First-principles data

With PBE+D3(BJ), we obtain for an ultrathin sheet of BiSbSeTe$_2$ in #12 (3L) an ionization potential (IP) of 4.84 eV.
Calculations on the (10-10) surface of ScInGa2O6 in P-3m1 (8.6 Å film) with PBE+rVV10L yield an ionization potential (IP) of 6.36 eV.
With DFT (PBEsol), we obtain for the (11-20) surface of Zn4SSe2Te in P3m1 (10.0 Å film) an ionization potential (IP) of 5.37 eV.
With RPBE, we obtain for a slab model of the (001) surface of TiO$_2$ (titanium dioxide) (roughly 9 Å in thickness, outermost O sites occupied by S) an ionization potential (IP) of 7.05 eV.
With r2SCAN meta-GGA, we obtain for the (11-20) surface of Mg3SSeTe in P3m1 (8.6 Å film) an ionization potential (IP) of 5.99 eV.
With LAK, we obtain for KMgBi(100) in #129 (12.2 Å thin film) an ionization potential (IP) of 3.54 eV.
With DFT (PBE), we obtain for the (110) surface of zinc-blende GaP in F-43m (15.4 Å film) an ionization potential (IP) of 5.29 eV. In experiments on the (110) surface of GaP (F-43m), the ionisation energy is 6.01 eV ((110) face).
Calculations on cubic sodium thioantimonate(001) (17.8 Å thin film) with r2SCAN meta-GGA yield an ionization potential (IP) of 6.47 eV.
Calculations on an ultrathin sheet of SnGeS$_2$ in #11 (2L) with DFT-LDA yield an ionization potential (IP) of 5.03 eV.
With PBE+D3, we obtain for SnGe$_2$N$_4$(010) in #11 (4.8 Å thin film) an ionization potential (IP) of 6.02 eV.
With HSE06@PBE, we obtain for 2H-silicon carbide(11-20) in #186 (H-passivated thin film, t = 9.2 Å) an ionization potential (IP) of 5.66 eV.
Calculations on a sheet of InTe in R3m (2 layers) with HSE06@PBE yield an ionization potential (IP) of 5.24 eV.